BiSbSeTe$_2$ (P1), neutral Se vacancy defect (next to 2 Bi and 1 Sb), 30-atom cell, μ$_i$ = μ$_i$(pure element) | PET-OMat-S+D3(BJ) (machine-learned potential) | defect formation energy 1.68 eV
NbNi$_3$ (Pmmn) | PBEsol | volume 11.9 Å³/atom; vs measured: volume 12.32 Å³/atom (diffraction)
Au2O3 (Fdd2), (010) surface, 6.4 Å film | LDA | ionization energy 6.90 eV
LaRuSi (P4/nmm), substitutional Fe on the Ru site, site fraction 1/8 | PET-OMat-S (machine-learned potential) | substitution energy 0.73 eV
fcc Ni | PBE | density of states within about 0.4 eV of the Fermi level 1.548 states/eV per atom | spin polarisation near the Fermi level -68.82 % | shear modulus (Hill average) 93.84 GPa | Young's modulus (Hill average) 242.9 GPa | elastic constant C11 275.3 GPa | elastic constant C12 157.5 GPa; vs measured: shear modulus 76 GPa (typical value), Young's modulus 207 GPa, C11 250 GPa (rounded values), C12 147.3 GPa (fcc)
Al$_2$RhRu(110) slab (P4/mmm), 4.2 Å slab | PBE | work function 4.85 eV
GaPO4 (I-4), (100) surface, 9.9 Å film | PBE (remark: doubtful: it includes the strain energy of another functional's geometry) | surface energy 0.86 J/m2
ordered GeSe$_{0.5}$Te$_{0.5}$ (P2$_1$/m), two-dimensional (2D) nanosheet, layer number N = 1 | LDA | energy of formation -0.05 eV/atom
In2SeS (R3m) | PBE+D3(BJ) | lattice constant a 3.957 Å | lattice constant c 24.51 Å | density 5.105 g/cm³ | mean distance to the nearest neighbour 2.598 Å | mean spacing of the layers 8.170 Å
cubic perovskite O$_3$SiSr, substitutional Ga on the Si site, site fraction 1/8 | r2SCAN+D4 (remark: doubtful: it includes the strain energy of another functional's geometry) | substitution energy 3.05 eV
NbWO4 (Cmmm) | PET-MAD-S 1.6 (machine-learned potential) | volume 11.4 Å³/atom
Na3AgIn2 (Fd-3m), Mg substituting for Ag, 1 in 4 | AM05 | density of states within about 0.4 eV of the Fermi level 0.353 states/eV per atom
AsGaIn$_2$Sb$_2$(010) slab (Imm2), 5.7 Å slab | r2SCAN | mean distance to the nearest neighbour 2.810 Å | distance between the film's outermost nuclei 3.955 Å | shortest distance between two atoms 2.700 Å
GeHfO$_7$Y$_2$(010) slab (Cm), 9.3 Å slab | PBE (remark: doubtful: it includes the strain energy of another functional's geometry) | surface energy 1.17 J/m2
ordered Mg$_{0.5}$Zn$_{0.5}$Se, (11$\bar{2}$0) surface slab, ~10 Å thick, outermost Se replaced by O | HSE06@PBE | ionization energy 6.11 eV
Al5P3Sb2 (I-4m2), Zn substituting for Al (site 2 of 3), 10% Zn | PBEsol | lattice constant a 4.006 Å | lattice constant c 29.34 Å | mean distance from the doped site to its 4 nearest neighbours 2.396 Å | change in volume per atom -0.598 %